{"compound": "Ba2CuTe3", "space_group": "P-6", "method": "DFT-PBEsol", "density of states N(E) averaged over approximately EF ± 0.2 eV [states/eV per atom]": 0.893}
{"compound": "hcp Ni", "space_group": "P6_3/mmc", "system": "ε_biax = -2.4% in the (11-20) plane, all other strains zero", "method": "DFT-PBE", "density of states N(E) averaged over approximately EF ± 0.2 eV [states/eV per atom]": 1.878, "mean carrier speed at the Fermi energy [10⁵ m/s]": 2.231, "degree of spin polarisation around EF [%]": -82.57, "highest spin moment of any atom [Bohr magnetons]": 0.666, "lab value": "unstrained Ni (Fm-3m): ordered moment = 0.6 μB (for Ni, reduced to saturation at 0 K)"}
{"compound": "YSc2In2N5", "space_group": "Immm", "system": "+1.6% biaxial strain in the (001) plane", "method": "DFT-PBE", "elastic strain energy [meV per atom]": 7.360, "average in-plane stress (σxx + σyy)/2 (tensile > 0) [GPa]": 5.628}
{"compound": "YGa5", "space_group": "P6/mmm", "method": "MACE-MPA-0 (machine-learned potential)", "heat of formation [eV/atom]": -0.18}